DFT results

1. CuRb$_{2}$BrCl$_{2}$I in No. 38: PET-OMat-S (machine-learned potential) (remark: not the ground state) incompressibility 9 GPa
2. Pb$_{2}$CGe in No. 160, uniaxial strain ∥ [0001]: -0.75%: r2SCAN meta-GGA atomic volume 25.1 Å³ per atom
3. AgI$_{3}$ in No. 166: vdW-DF2 atomic volume 44.7 Å³ per atom
4. Co$_{3}$RuSi$_{8}$ in No. 65, at p = 12 GPa: LDA (VWN) average DOS within approximately ±0.4 eV of the Fermi level 0.377 states/eV per atom
5. CO2 in P42/mnm: DFT-LDA atomic volume 11.7 Å³ per atom; vs expt.: CO2 (Pa-3): volume 14.82 Å³/atom (150 K, diffraction)
6. Pb$_{2}$RbF$_{5}$ in No. 139: r2SCAN+rVV10 incompressibility 38 GPa
7. Mg4Zn3CdS8 in C2: GGA-PBEsol effective mass of electrons 0.21 m₀
8. BiAgCa$_{2}$Te$_{4}$ in No. 10: sX-LDA calculated energy gap 0.88 eV
9. Ga$_{3}$Ti$_{5}$ in No. 65: HSE06 hybrid DFT calculated energy gap 0.00 eV
10. AlPtPdHf in No. 216: RPA@r2SCAN formation energy -0.96 eV/atom
11. CoY in No. 63, uniaxial strain ∥ [100]: -1%: GGA-PBEsol calculated energy gap 0.00 eV
12. Rb$_{2}$TeO$_{2}$F$_{4}$ in No. 87, uniaxial strain ∥ [100]: -2.25%: SevenNet-0 (machine-learned potential) atomic volume 20.7 Å³ per atom